DFT-LDA gives manganese selenide (space group Fm-3m) a magnetization M of 1.9 μB/atom.

GGA-PBE predicts that CdMgSSe (space group Pmm2) has a volume per atom of 26 Å^3/atom.

HSE06@PBE gives a sheet of HfZrSe4 (space group P2/c) (1 layer) a calculated lowest direct band-gap energy E_dir of 1.422 eV.

PW91 gives a neutral vacant B site (site 1 of 3) in AlB₅N₆ (space group R3) (48-atom cell, from the pure elements) (remark: doubtful: it includes the strain energy of another functional's geometry) a formation enthalpy of 7.6 eV.

r2SCAN+SOC gives HfNbW₂C₃ (space group R3m) a near-Fermi-level density of states (DOS, window half-width ≈ 0.4 eV) of 0.252 states/eV per atom.

GGA-PBE gives a Ni-for-Fe substitution in BaFeF₄ (space group Cmc2₁) (1 in 4) a total magnetic moment per cell of 14 μ_B and a maximum atom-resolved spin moment of 3.492 μ_B.

DFT-LDA predicts that a neutral vacant P site (next to 1 Ga and 3 In) in GaIn₂P₂As (space group P3m1) (24-atom cell) has a mean outward relaxation of the nearest neighbours around the defect of -0.224 Å and a maximum atomic displacement in the host lattice of 0.246 Å.

SevenNet-l3i5 (machine-learned potential) predicts that BaSr₂Zr₂Nb₂O₁₂ (space group R3m) has a maximum phonon frequency at Γ (simulation cell) of 852.9 cm⁻¹.

r²SCAN predicts that neutral interstitial C in BaPtSi₃ (space group I4mm) (25-atom cell) has a near-Fermi-level density of states (DOS, window half-width ≈ 0.4 eV) of 0.313 states/eV per atom.

optB88-vdW gives the (010) beta-NaFeO2-type lithium thiogallate surface (11.8 Å film) a calculated lowest direct band-gap energy E_dir of 2.825 eV. When bulk LiGaS2 (Pna21) is measured, the band gap is 3.93 eV (300 K, optical absorption).

PBE+D2 gives 3C-aluminum nitride a volume per atom of 11 Å^3/atom. As measured, AlN (P63mc) has a volume of 10.43 Å³/atom (diffraction).

MACE-MPA-0 (machine-learned potential) predicts that Pb₄Te₃Se (space group Pm-3m) has a maximum phonon frequency at Γ (simulation cell) of 73.88 cm⁻¹.